Calculated properties

RhCeAs (Pnma)
functional: optB88-vdW
spin moment of cerium: 0.00 μB

bixbyite In2O3 (Ia-3)
functional: BEEF-vdW
formation energy per atom: -1.58 eV atom⁻¹
lab value: formation enthalpy = -907.1 kJ/mol (298 K)

α-SrSiO3 (C2/c)
functional: vdW-DF-cx
a-axis length: 12.319 Å
lattice constant b: 7.136 Å
lattice constant c: 10.907 Å
unit cell parameter beta: 111.55 °
lab value: a = 12.305, b = 7.129, c = 10.861 Å (single crystal, single-crystal diffraction, on the paper's own axes)

rocksalt CaS
functional: DFT (PBE)
formation energy per atom: -2.17 eV atom⁻¹
lab value: formation enthalpy = -480 kJ/mol (298 K)

ZnMn2As2 (P-3m1)
functional: HSEsol
volume per atom: 19.6 Å³/atom
lab value: volume = 19.13 Å³/atom (diffraction)

alpha-Sb2Te3, geometry optimized at the r²SCAN+rVV10 level
functional: r2SCAN+rVV10 with independent particles and HSE06's gap, where absorption reaches 1 per μm
calculated E_g,opt: 0.59 eV
lab value: band gap = 0.3 eV (300 K)

Rb3Ti3O(PO4)3(P2O7) (Pca21), on the r2SCAN structure
functional: HSE06 hybrid DFT
calculated electronic band gap: 4.35 eV
lab value: band gap = 3.54 eV (orthorhombic, UV-Vis diffuse reflectance)

β-MoAg2O4
functional: HSEsol
remark: without LO-TO splitting
ω_max(Γ): 921 cm⁻¹
lab value: highest zone-centre phonon = 872 cm⁻¹ (powder, 295 K, micro-Raman)

zincblende GaSb
functional: r2SCAN+rVV10
longitudinal sound velocity: 4.28 km s⁻¹
transverse sound speed c_T: 2.50 km s⁻¹
T_D: 268 K
lab value: longitudinal speed of sound = 4.3 km/s, transverse speed of sound = 2.52 km/s, Debye temperature = 266 K (zincblende, 300 K)

NaCl-type BaSe
functional: DFT (PBE)
a-axis length: 6.657 Å
lab value: a = 6.6 Å (cubic, 298 K)

cubic Laves phase Co2Sc
functional: r2SCAN meta-GGA
spin moment of cobalt: 1.56 μB

NaBO2 (R-3c)
functional: vdW-DF2
formation energy per atom: -2.52 eV atom⁻¹
lab value: formation enthalpy = -977 kJ/mol (298 K)